Simulation summary

Compound & Symmetry & System & experiment & Functional & Remark & Result \\
\hline
ZrAgZn & P$\bar{6}$2m & +2.4% [0001]/[1$\bar{1}$00] shear strain & - & PBEsol & - & average DOS within approximately ±0.2 eV of the Fermi level 0.808 states/eV per atom; energy difference ΔE with respect to the unstrained lattice 1.344 meV/atom; τ 1.082 GPa \\
HgBrI & Cmc21 & at 1 GPa & - & vdW-DF-C09 & doubtful & V/N 30.4 Å^3/atom \\
LuSe$_{5}$ & Cmcm & lattice fixed to that of ScSe$_{5}$ & - & v2-sregTM & - & computed electronic band gap 0.00 eV \\
Zr$_{8}$CuNiGa$_{2}$ & P422 & - & - & HSE06 & - & V/N 19.6 Å^3/atom \\
Ti$_{5}$Fe$_{4}$Rh & P4/mmm & - & - & PBEsol & - & elastic modulus C$_{13}$ 152.9 GPa; elastic modulus C$_{33}$ 328.3 GPa; elastic modulus C$_{44}$ 70.59 GPa; maximum spin magnetic moment on a single atom 0.281 μB; VRH Poisson's ratio 0.325; isotropic aggregate V$_{P}$ 6.568 km/s \\
Ti$_{2}$PdNiSi$_{4}$ & Pm & - & - & BEEF-vdW & - & ΔH$_{f}$ -0.48 eV/atom \\
RuCu$_{5}$ & P4/mmm & - & - & PET-OMAD-S (machine-learned potential) & - & V/N 11.8 Å^3/atom \\
Co$_{2}$NiAl & Fm$\bar{3}$m & +0.8% [111] uniaxial strain & - & MEAM (force field) & - & V/N 11.3 Å^3/atom \\
Co$_{2}$Pt$_{2}$Ni$_{3}$Al$_{7}$ & P4/mmm & biaxial ε$_{∥}$ = +1%, (001) plane & - & PBEsol & - & V/N 12.4 Å^3/atom \\
Ru$_{3}$MoN$_{2}$ & P3m1 & - & - & HSE06 & - & V/N 11.0 Å^3/atom \\
Ni$_{6}$PtPd & Fm$\bar{3}$m & - & - & AM05 & - & average DOS within approximately ±0.2 eV of the Fermi level 1.649 states/eV per atom; spin polarisation in the vicinity of the Fermi level -74.37 %; maximum spin magnetic moment on a single atom 0.668 μB \\
Mn$_{5}$B$_{3}$ & I4/mcm & - & - & PBEsol & - & net spin moment 0.80 μB per atom \\
ScBN$_{2}$ & C2/m & uniaxial [100] strain of +2%, laterally clamped & - & PET-OMat-S (machine-learned potential) & - & energy difference ΔE with respect to the unstrained lattice 4.867 meV/atom; axial stress under uniaxial loading (tensile positive) 8.107 GPa \\
Hf$_{2}$IrSi$_{2}$ & C2/m & under 6 GPa pressure & - & MACE-MPA-0 (machine-learned potential) & - & V/N 16.0 Å^3/atom \\
RuNi$_{4}$Al$_{5}$ & P3m1 & under 2 GPa pressure & - & SOGGA & - & V/N 12.6 Å^3/atom \\
rhombohedral LaFeO3 & R-3c & -2% uniaxial strain along [11-20] & LaFeO3 (Pnma): ordered moment 4.4 μB (for Fe, at 110 K, by neutron diffraction, on a polycrystal) & HSE06 & - & maximum spin magnetic moment on a single atom 4.049 μB \\